According to PBEsol, CoPtAl2 [P2/m, No. 10] has a lattice constant a of 6.283 Å, a lattice constant b of 3.248 Å, a lattice constant c of 7.942 Å, a density of 9.973 g/cm³, a mean distance to the nearest neighbour of 2.509 Å and a β of the conventional cell of 108.3 °.

At the LDA level, zincblende SnC shows a calculated band gap of 1.0 eV.

At the revTPSS level, BSbO4 [P3121, No. 152] shows a calculated band gap of 2.4 eV.

At the PET-MAD-S 1.6 (machine-learned potential) level, Pb4SnSe5 [I4/mmm] shows an elastic constant C44 of 12.81 GPa, a Poisson's ratio (Hill average) of 0.294, a longitudinal speed of sound in a polycrystal of 3.197 km/s, a transverse speed of sound in a polycrystal of 1.726 km/s and an elastic Debye temperature of 186.3 K.

At the r2SCAN level, Ni2Pd [P-6m2, No. 187] shows a net moment of 0.6 μB/atom.

According to optB88-vdW, WMoTe4 [P-6m2, No. 187] (biaxial ε∥ = +1%, (0001) plane) (remark: without LO-TO splitting) has a top optical phonon of 269 cm-1.

According to PBE, HfO2 [P42/nmc, No. 137] has a calculated band gap of 4.7 eV. In the lab, HfO2 (monoclinic, P21/c) shows a band gap of 5.8 eV.

According to vdW-DF-C09, Ti2IrCu [P4/mmm] has a density of states within about 0.2 eV of the Fermi level of 0.882 states/eV per atom and a mean Fermi velocity of 2.158 10⁵ m/s.

At the PBEsol level, GaN [P63/mmc, No. 194] shows a shear modulus (Hill average) of 53.18 GPa, a Young's modulus (Hill average) of 147.6 GPa, an energy relative to the wurtzite structure of 574.2 meV/atom and a Poisson's ratio (Hill average) of 0.388. Experimentally, GaN (P63mc) has a Young's modulus of 323 GPa (single crystal, 298 K) and a Poisson's ratio of 0.183 (298 K). Experimentally, GaN (wurtzite, P63mc) has a shear modulus of 121 GPa (single crystal, indentation).

At the PBE level, Mg3ZnO4 [P3m1, No. 156] shows a lattice constant a of 3.277 Å, a lattice constant c of 10.53 Å, a density of 3.429 g/cm³, a mean distance to the nearest neighbour of 1.992 Å and a shortest distance from Zn to another atom of 2.009 Å.

According to PBEsol, Hf2Al3C4 [P63/mmc] has a calculated band gap of 0.0 eV.

At the PBE level, Ir3Te5Se [Cm, No. 8] ((010)-plane biaxial strain: +1.6%, cell clamped out of plane) shows a density of states within about 0.2 eV of the Fermi level of 0.210 states/eV per atom, an energy relative to the unstrained cell of 7.725 meV/atom and a mean in-plane stress, positive in tension of 3.145 GPa.

According to HSE06@PBE, InGaAlN3 [Cm, No. 8] (ordering with Cm symmetry, 71% of pairs unlike) has a calculated band gap of 2.4 eV.

According to PBE+D3, Sb2Te3 [R-3m, No. 166] (at a pressure of 4 GPa) (remark: without LO-TO splitting) has a top optical phonon of 170 cm-1. When Sb2Te3 (rhombohedral, R-3m) at ambient pressure is measured, the highest zone-centre phonon is 165 cm⁻¹ (Raman spectroscopy).

At the HSE06 level, Ca2TiMnO6 [Fm-3m, No. 225] (remark: not the ground state) shows a net moment of 0.3 μB/atom.

According to HSE06@PBE, LiCl [P63mc] (at 3 GPa) has a calculated smallest direct gap of 7.518 eV. When LiCl (NaCl structure, Fm-3m) at ambient pressure is measured, the band gap is 9.4 eV.

According to PET-OMat-S (machine-learned potential), Cd4SeTe3 [R3m, No. 160] ((10-10)-plane biaxial strain: +3%, cell clamped out of plane) has an energy relative to the unstrained cell of 15.16 meV/atom and a mean in-plane stress, positive in tension of 2.193 GPa.

At the PBEsol level, a 2D form of HfVS4 (biaxially strained in plane by +1%) shows a density of states within about 0.2 eV of the Fermi level of 0.487 states/eV per atom, a spin polarisation near the Fermi level of 89.74 %, a largest spin moment on one atom of 0.979 μB, an energy relative to the unstrained cell of 1.550 meV/atom and a mean in-plane stress, positive in tension of 0.866 N/m.

According to LDA, corundum V2O3 has a net moment of 0.0 μB/atom.

According to GW (G0W0@PBEsol), Ge3Si [P-6m2, No. 187] has a calculated smallest direct gap of 0.805 eV.

At the PET-OMAD-S (machine-learned potential) level, Ta3VC4 [Pmmm, No. 47] shows a shear modulus (Hill average) of 167.1 GPa, a Young's modulus (Hill average) of 423.0 GPa, a Poisson's ratio (Hill average) of 0.266, a longitudinal speed of sound in a polycrystal of 6.417 km/s, a transverse speed of sound in a polycrystal of 3.625 km/s and an elastic Debye temperature of 548.6 K.

According to BLYP, SiGe5N8 [Pm, No. 6] (biaxial ε∥ = -1.5%, (001) plane) has a calculated smallest direct gap of 2.734 eV.

At the PBEsol level, MnHgSSe [P3m1, No. 156] (at a pressure of 0.5 GPa) shows a lattice constant a of 4.133 Å, a lattice constant c of 6.689 Å, a density of 6.151 g/cm³, a mean distance to the nearest neighbour of 2.439 Å, a shortest distance from S to its first shell of neighbours of 2.341 Å and a longest distance from S to its first shell of neighbours of 2.554 Å.

According to PBEsol, NbW2Mo [P2/m, No. 10] (biaxial ε∥ = -1%, (001) plane) has a volume of 16 Å³/atom.

According to r2SCAN, TaNb2WO8 [P-1, No. 2] (under uniaxial strain of -1% in the [010] direction) has a lattice constant a of 4.966 Å, a lattice constant b of 5.598 Å, a lattice constant c of 5.701 Å, a density of 8.154 g/cm³, a mean distance to the nearest neighbour of 1.994 Å and a shortest distance from O to its first shell of neighbours of 1.961 Å.

At the PET-OMAD-S (machine-learned potential) level, Ta4Ru2C3N3 [P-62m] (-3% biaxial strain in the (10-10) plane) shows an energy relative to the unstrained cell of 38.77 meV/atom and a mean in-plane stress, positive in tension of -20.55 GPa.

At the PBEsol level, akimotoite (MgSiO3) [R-3, No. 148] (under uniaxial strain of -1% in the [0001] direction) shows a volume of 9 Å³/atom. Experimentally, unstrained MgSiO3 (R-3) has a volume of 8.75 Å³/atom (diffraction).

According to PET-OMAD-S (machine-learned potential), In3Ga3N4As2 [P3m1, No. 156] (biaxial ε∥ = +0.5%, (10-10) plane) has an energy relative to the unstrained cell of 0.443 meV/atom and a mean in-plane stress, positive in tension of 0.844 GPa.

According to PBE, In4AlSb5 [Imm2, No. 44] (at a pressure of 2 GPa) has a calculated smallest direct gap of 0.284 eV.

At the PBEsol level, NbCrSi [P-62m, No. 189] (under uniaxial strain of +0.8% in the [11-20] direction) shows a volume of 14 Å³/atom.

According to PBE, wurtzite CuI [P63mc, No. 186] (remark: doubtful) has a mean electronic relative permittivity of 6.180. In the lab, CuI (zincblende, F-43m) shows an electronic permittivity of 5.5.

At the RPBE level, VZrCN [P3m1] shows a density of states within about 0.2 eV of the Fermi level of 0.773 states/eV per atom, a mean Fermi velocity of 2.384 10⁵ m/s, a spin polarisation near the Fermi level of -6.79 % and a largest spin moment on one atom of 0.202 μB.